1. C11b CuHf2, -0.8% isotropic strain within the (001) plane: DFT (PBEsol) cell volume per atom 17.9 Å³ per atom; vs measured: unstrained CuHf2 (I4/mmm): volume 18.64 Å³/atom (diffraction)
2. bcc Fe (space group Im-3m): DFT (r2SCAN) cell volume per atom 11.7 Å³ per atom; vs measured: volume 11.76 Å³/atom (298 K, diffraction)
3. chalcopyrite ZnGeAs2 (space group I-42d): SevenNet-l3i5 (machine-learned potential) cell volume per atom 23.6 Å³ per atom; vs measured: volume 22.40 Å³/atom (diffraction)
4. ordered Si0.5Ge0.5 (space group R3): DFT (PBEsol) cell volume per atom 21.4 Å³ per atom
5. ordered BaZr0.5Ti0.5O3 (space group P4/mmm), under 12 GPa: DFT (PBEsol) cell volume per atom 12.9 Å³ per atom
6. bct In: DFT (LDA) cell volume per atom 24.6 Å³ per atom; vs measured: volume 26.14 Å³/atom (diffraction)
7. GeTaCSn (space group Pmm2), under 20 GPa: DFT (PBE) cell volume per atom 16.9 Å³ per atom
8. Ru7Rh3 (space group P3m1), +1% biaxial strain in the (10-10) plane: PET-MAD-S 1.6 (machine-learned potential) cell volume per atom 13.8 Å³ per atom
9. SnZrPb2O6 (space group P4mm), under 7.5 GPa: DFT (PBEsol) cell volume per atom 13.4 Å³ per atom
10. TaP (space group I41md): DFT (PBE) cell volume per atom 15.9 Å³ per atom
11. W2Mo5CrN8 (space group Pm), -3% uniaxial strain along [010]: DFT (PBEsol) cell volume per atom 9.5 Å³ per atom
12. ordered YSc0.5In0.5N2 (space group P2/m): DFT (r2SCAN) cell volume per atom 13.4 Å³ per atom
13. NaScZn4As4 (space group P2/m): PET-OMat-S (machine-learned potential) cell volume per atom 20.1 Å³ per atom
14. Sn2Cu3Ag3 (space group Pm): MACE-MPA-0 (machine-learned potential) cell volume per atom 16.9 Å³ per atom
15. SnSiC2 (space group R3m), +2.4% biaxial strain in the (0001) plane: DFT (PBEsol) cell volume per atom 13.6 Å³ per atom
16. Zn5MgSe3Te3 (space group P3m1): PBE+D3(BJ) cell volume per atom 26.3 Å³ per atom
17. Pt3ZrSi3Ge (space group Pm): DFT (PBEsol) cell volume per atom 15.8 Å³ per atom
18. TaNbO5 (space group P2/m): DFT (r2SCAN) cell volume per atom 13.9 Å³ per atom
19. Sn3Si7C2 (space group P3m1), at 8 GPa: DFT (PBE) cell volume per atom 19.7 Å³ per atom
20. ordered Zn0.25Cd0.75Te (space group P-43m), uniaxially strained by -1.2% along [110]: MACE-MPA-0 (machine-learned potential) cell volume per atom 34.8 Å³ per atom
21. BaHg2Si2S7 (space group Pc): DFT (PBEsol) cell volume per atom 27.0 Å³ per atom
22. WLa2O6 (space group I-42m), -2% isotropic strain within the (001) plane: DFT (PBEsol) cell volume per atom 16.0 Å³ per atom; vs measured: unstrained WLa2O6 (Pmn21): volume 15.04 Å³/atom (298 K, diffraction)
23. rocksalt HfN (space group Fm-3m), uniaxially strained by -3% along [001]: SevenNet-0 (machine-learned potential) cell volume per atom 11.5 Å³ per atom; vs measured: unstrained HfN (Fm-3m): volume 11.53 Å³/atom (diffraction)
24. SrSeO4 (space group F-43m): DFT (PBE) cell volume per atom 18.2 Å³ per atom; vs measured: SrSeO4 (P21/c): volume 14.52 Å³/atom (diffraction)
25. wurtzite ZnTe (space group P6_3mc): DFT (PBEsol) cell volume per atom 28.0 Å³ per atom; vs measured: volume 27.59 Å³/atom (diffraction)
26. ordered Sn0.1Ge0.9 (space group Imm2): GFN1-xTB (tight binding) cell volume per atom 25.0 Å³ per atom
27. Pd, -2% isotropic strain within the (001) plane: DFT (LDA) cell volume per atom 14.0 Å³ per atom; vs measured: unstrained Pd (Fm-3m): volume 14.75 Å³/atom (diffraction)
28. rocksalt SnSe (space group Fm-3m): DFT (PBE) cell volume per atom 28.3 Å³ per atom; vs measured: volume 27.27 Å³/atom (diffraction)
29. NaAgCl2 (space group P3m1): PET-MAD-S 1.6 (machine-learned potential) cell volume per atom 21.8 Å³ per atom
30. ZrSiGe2 (space group P3m1): DFT (PBEsol) cell volume per atom 20.1 Å³ per atom
31. Zn5MgO6 (space group C222): rigid-ion Morse (force field) cell volume per atom 11.7 Å³ per atom
32. AlBiO3 (space group R3m): DFT (PBE) cell volume per atom 11.5 Å³ per atom